Simulation summary

compound & symmetry & system & method & remark & result & experiment \\
\hline
Ca$_3$SiO & Pm$\bar{3}$m & - & HSE & - & calculated E$_g$^dir 0.524 eV & Ca3SiO (Pnma): band gap = 0.87 eV (powder, diffuse reflectance) \\
GePtS$_2$Te$_2$ & P$\bar{3}$m1 & - & r²SCAN & - & D(E) averaged from about 0.2 eV below to about 0.2 eV above E$_F$ 0.532 states/eV per atom & - \\
Rb$_2$NbBr$_4$I$_2$ & I4/mmm & - & PET-OMat-S (machine-learned potential) & without LO-TO splitting & highest phonon wavenumber at q = 0 (without LO–TO splitting) 220 cm^-1 & - \\
AgAlSe$_2$O$_8$ & C2/m & under 6 GPa & sX-LDA & - & calculated bandgap 4.46 eV & - \\
Zr$_4$Au$_4$AlGa$_3$ & P$\bar{4}$3m & - & HSE & - & calculated E$_g$^dir 0.982 eV; median photon energy hν for optical transitions 3.116 eV & - \\
Ni$_7$Sn & P$\bar{6}$m2 & - & SCAN+rVV10 & - & net magnetization 0.48 Bohr magnetons per atom & - \\
Pd$_5$Sn$_2$ & P4/mmm & - & GGA-PBEsol & - & volumetric mass density 10.77 g/cm^3; average nearest-neighbor distance 2.691 Å; unit-cell edge length a 4.031 Å; c-axis length 7.301 Å; mean first-shell distance at the Pd site 2.792 Å & - \\
LaY$_4$ScO$_9$ & Cm & - & MACE-MPA-0 (machine-learned potential) & - & E$_{form}$ -3.60 eV per atom & - \\